Computed values

1. In2MgSe2Te2 (C2, monoclinic): GW (G0W0 from HSE06) computed direct gap Eg,dir 2.346 eV
2. rock-salt YO: HSE average volume per atom 13.6 Å3/atom
3. Cu4ZnAl (C2/m): PET-OMAD-S (machine-learned potential) ΔHf -0.15 eV/atom
4. spinel Ni2GeO4, -1.5% uniaxial strain parallel to [110]: vdW-DF2 average volume per atom 10.8 Å3/atom
5. PtPdV (Pmmn, orthorhombic): PET-OMat-S (machine-learned potential) average volume per atom 14.6 Å3/atom
6. ordered Si0.2Ge0.8 (R-3m, rhombohedral): MACE-MPA-0 (machine-learned potential) average volume per atom 22.7 Å3/atom
7. CrMo8 (I4/mmm, tetragonal), (001) in-plane biaxial strain of +1%: r2SCAN+rVV10 electronic density of states near the Fermi level (within about 0.2 eV) 0.577 states/eV per atom, total energy per atom referenced to zero strain 5.390 meV atom⁻¹, mean in-plane stress σ∥ (positive = tensile) 5.510 GPa
8. Hg6Mg2Sr (Immm, orthorhombic), (001) in-plane biaxial strain of +3.6%: optB88-vdW electronic density of states near the Fermi level (within about 0.2 eV) 0.335 states/eV per atom
9. dolomite-type Mg0.5Cd0.5CO3 (R-3, rhombohedral): MACE-MPA-0 (machine-learned potential) average volume per atom 10.7 Å3/atom; vs measured: volume = 10.30 Å³/atom (diffraction)
10. Ba3V2O8 (R-3m): DD-RSH-CAM strong optical absorption onset E_onset at 10 μm⁻¹ 7.236 eV, power reflection coefficient at 589 nm 9.081 %, real part of the complex refractive index at 589 nm 1.863, extinction coefficient at 589 nm 0.000, real part of the complex refractive index at 193 nm 2.234, extinction coefficient at 193 nm 0.000
11. TiMn2ZnO6 (R3, rhombohedral), (0001) in-plane biaxial strain of -0.75%: GGA-PBEsol (remark: doubtful) me* 1.48 mₑ
12. Ag2HgSiSe2Te2 (Cm), Cm order with 50% unlike pairs: GGA-PBEsol average volume per atom 27.8 Å3/atom
13. C6I6 (P21/c, monoclinic), -2.25% biaxial (001) strain at constant perpendicular cell length: HSE06+D3 computed direct gap Eg,dir 2.193 eV, mh* (harmonic average over directions) 1.464 mₑ
14. Ni2Pt2Co3Pd3 (P4mm, tetragonal): PBEsol+DMFT largest local d moment surviving at long times in the paramagnet 1.815 μ_B, largest instantaneous d-shell magnetic moment 1.957 μ_B
15. ordered Al2Zr0.5Ti0.5O5 (Amm2, orthorhombic): SCAN computed band gap Eg 3.65 eV
16. Mo2Ni (I4/mcm), -0.8% biaxial strain in the (001) plane: PET-OMAD-S (machine-learned potential) total energy per atom referenced to zero strain 2.111 meV atom⁻¹, mean in-plane stress σ∥ (positive = tensile) -3.080 GPa